In3AsSb2 in #44 was studied in PET-MAD-S 1.6 (machine-learned potential), where its cell volume per atom equals 32.6 Å³ per atom.
BaZn2 in P6/mmm was studied in DFT (PBEsol), where its cell volume per atom equals 26.7 Å³ per atom.
Within HISS, C15 TaV2 (-1.6% biaxial strain in the (111) plane) is found to have a cell volume per atom of 14.5 Å³ per atom. In the lab, unstrained TaV2 (Fd-3m) shows a volume of 15.29 Å³/atom (diffraction).
Within HSE06 hybrid DFT, Cs2AgF5 in P4/mmm is found to have a cell volume per atom of 23.4 Å³ per atom.
Within optPBE-vdW, Zn2GaPN4 in #82 (+1% biaxial strain in the (001) plane) is found to have a cell volume per atom of 11.1 Å³ per atom.
Within r2SCAN-L, AlLa in #221 is found to have a cell volume per atom of 27.3 Å³ per atom.
HfVC in #69 was studied in HSE06 hybrid DFT, where its cell volume per atom equals 12.2 Å³ per atom.
In4NSb3 in #156 was studied in SG4, where its cell volume per atom equals 29.3 Å³ per atom.
Within r2SCAN meta-GGA, ordered BaSe1.5S0.5 in #1 is found to have a cell volume per atom of 32.7 Å³ per atom.
MgZnSeS in #9 was studied in DFT (PBEsol), where its cell volume per atom equals 22.5 Å³ per atom.
In8NP7 in #115 was studied in PET-OMat-S (machine-learned potential), where its cell volume per atom equals 24.9 Å³ per atom.
Ta6TiVCo4 in #38 was studied in DFT-LDA, where its cell volume per atom equals 14.3 Å³ per atom.
Within r2SCAN+rVV10, MoIr2 in Cmcm is found to have a cell volume per atom of 14.4 Å³ per atom.
Within DFT (PBEsol), GaB3As3Sb in P3m1 is found to have a cell volume per atom of 16.7 Å³ per atom.
Ba3SrAsSbBr2 in #6 was studied in r2SCAN meta-GGA, where its cell volume per atom equals 39.5 Å³ per atom.
TiAl2 in #191 was studied in DFT-LDA, where its cell volume per atom equals 15.3 Å³ per atom. As measured, TiAl2 (Cmmm) has a volume of 16.09 Å³/atom (diffraction).
CaO in #186 was studied in DFT (PBEsol), where its cell volume per atom equals 17.3 Å³ per atom. As measured, CaO (Fm-3m) has a volume of 13.91 Å³/atom (diffraction).
In2BiSb in #99 was studied in BEEF-vdW, where its cell volume per atom equals 31.6 Å³ per atom.
Within vdW-DF2, ZnGa4P4S in #160 (+0.5% biaxial strain in the (11-20) plane) is found to have a cell volume per atom of 22.4 Å³ per atom.
Within MACE-MPA-0 (machine-learned potential), ordered Mg0.5Zn0.5O in #156 (+4.5% uniaxial strain along [0001]) is found to have a cell volume per atom of 12.5 Å³ per atom.
Ni2Al in Cmc21 (at 2.5 GPa) was studied in r2SCAN+rVV10, where its cell volume per atom equals 11.4 Å³ per atom.
K2NiF4-type Ca2SiO4 in I4/mmm (+1.6% uniaxial strain along [110]) was studied in DFT (PBEsol), where its cell volume per atom equals 10.6 Å³ per atom. Measurements on unstrained Ca2SiO4 (P21/c) find a volume of 12.33 Å³/atom (diffraction).
PdSb2 in Fm-3m was studied in HSE06 hybrid DFT, where its cell volume per atom equals 23.6 Å³ per atom. Experimentally, PdSb2 (Pa-3) has a volume of 22.45 Å³/atom (diffraction).
Within DFT (PBEsol), NiCu2 in #139 is found to have a cell volume per atom of 10.9 Å³ per atom.
ordered Si0.625Ge0.375 in #8 was studied in HSE06 hybrid DFT, where its cell volume per atom equals 21.0 Å³ per atom.
Within DFT (PBEsol), MgSc2Au in Fm-3m is found to have a cell volume per atom of 20.0 Å³ per atom.
Within r2SCAN+D3(BJ), NSe2O in #2 (at 0.5 GPa) is found to have a cell volume per atom of 18.8 Å³ per atom.
Cu2InGaSe2Te2 in #5 (-3% biaxial strain in the (001) plane) was studied in r2SCAN meta-GGA, where its cell volume per atom equals 25.0 Å³ per atom.
Li2TlBiBr6 in #148 was studied in r2SCAN meta-GGA, where its cell volume per atom equals 33.8 Å³ per atom.
InSb in #136 was studied in PET-OMat-S (machine-learned potential), where its cell volume per atom equals 38.7 Å³ per atom. As measured, InSb (F-43m) has a volume of 33.98 Å³/atom (diffraction).
CaO2 in #15 (+1% uniaxial strain along [010]) was studied in DFT-LDA, where its cell volume per atom equals 11.8 Å³ per atom.
zinc blende BeS was studied in rSCAN, where its cell volume per atom equals 14.3 Å³ per atom.